First-principles data

monoclinic Cu2GeS3 (space group Cc) by revPBE+D3 → volume 17.8 Å³ per atom
KZn4(BO3)3 (space group P2/c, no. 13) by vdW-DF2 → volume 13.5 Å³ per atom [expt.: volume = 12.70 Å³/atom (diffraction)]
CaAl4O7 (space group C2/c, no. 15) by DFT-PBEsol → volume 12.4 Å³ per atom [expt.: volume = 12.40 Å³/atom (diffraction)]
rock-salt LiBr (space group Fm-3m) by r2SCAN+D4 → volume 20.3 Å³ per atom [expt.: volume = 20.81 Å³/atom (diffraction)]
K2Te (space group Fm-3m, no. 225) by hybrid DFT (HSE06) → volume 45.8 Å³ per atom [expt.: volume = 45.15 Å³/atom (diffraction)]
millerite (NiS) (space group R3m) by r2SCAN+D3 (remark: D3 may have made this false) → volume 13.4 Å³ per atom [expt.: volume = 14.02 Å³/atom (diffraction)]
SrCd2Sb2 (space group P-3m1, no. 164) by DFT-PBEsol → volume 29.6 Å³ per atom [expt.: volume = 30.04 Å³/atom (diffraction)]
oldhamite (CaS) by LAK → volume 23.4 Å³ per atom [expt.: volume = 23.03 Å³/atom (diffraction)]
CsLaP4O12 (space group P2_1, no. 4) by RPBE → volume 17.6 Å³ per atom [expt.: volume = 16.23 Å³/atom (293 K, diffraction)]
Ag (space group Fm-3m) by DFT (LDA) → volume 16.0 Å³ per atom [expt.: volume = 17.06 Å³/atom (diffraction)]
K2Au2SnS4 (space group P-1) by hybrid DFT (HSE06) (remark: it relaxed far from the starting structure) → volume 32.3 Å³ per atom [expt.: volume = 26.85 Å³/atom (diffraction)]
spinel CoCr2O4 (space group Fd-3m) by r2SCANh → volume 10.3 Å³ per atom [expt.: volume = 10.34 Å³/atom (diffraction)]
perite (PbBiO2Cl) by revPBE+D3 → volume 19.5 Å³ per atom [expt.: volume = 19.49 Å³/atom (diffraction)]
vacancy-ordered double perovskite Cs2TeBr6 (space group Fm-3m) by DFT (r2SCAN) → volume 37.8 Å³ per atom [expt.: volume = 35.71 Å³/atom (diffraction)]
Ni2TiAl (space group Fm-3m, no. 225) by BEEF-vdW → volume 12.9 Å³ per atom
trigonal Mg3Sb2 by optB86b-vdW → volume 26.1 Å³ per atom [expt.: volume = 26.18 Å³/atom (diffraction)]
Heusler Ru2HfSn by DFT (r2SCAN) → volume 16.4 Å³ per atom
cubic Rb2TeBr6 by vdW-DF3-opt2 → volume 33.8 Å³ per atom
M'-YTaO4 (space group P2/c) by vdW-DF2 → volume 13.2 Å³ per atom [expt.: volume = 12.21 Å³/atom (diffraction)]
InF3 (space group R-3c) by rVV10 → volume 14.6 Å³ per atom [expt.: volume = 15.19 Å³/atom (diffraction)]
laurite (RuS2) by r2SCAN0 → volume 14.6 Å³ per atom [expt.: volume = 14.72 Å³/atom (diffraction)]
KY(TeO3)2 (space group Pnma, no. 62) by revTPSS → volume 17.8 Å³ per atom [expt.: volume = 17.39 Å³/atom (298 K, diffraction)]
α-BeCl2 (space group Ibam, no. 72) by RPBE (remark: it relaxed far from the starting structure) → volume 34.2 Å³ per atom [expt.: volume = 22.58 Å³/atom (diffraction)]
chalcopyrite CdSnAs2 (space group I-42d, no. 122) by vdW-DF2 → volume 32.3 Å³ per atom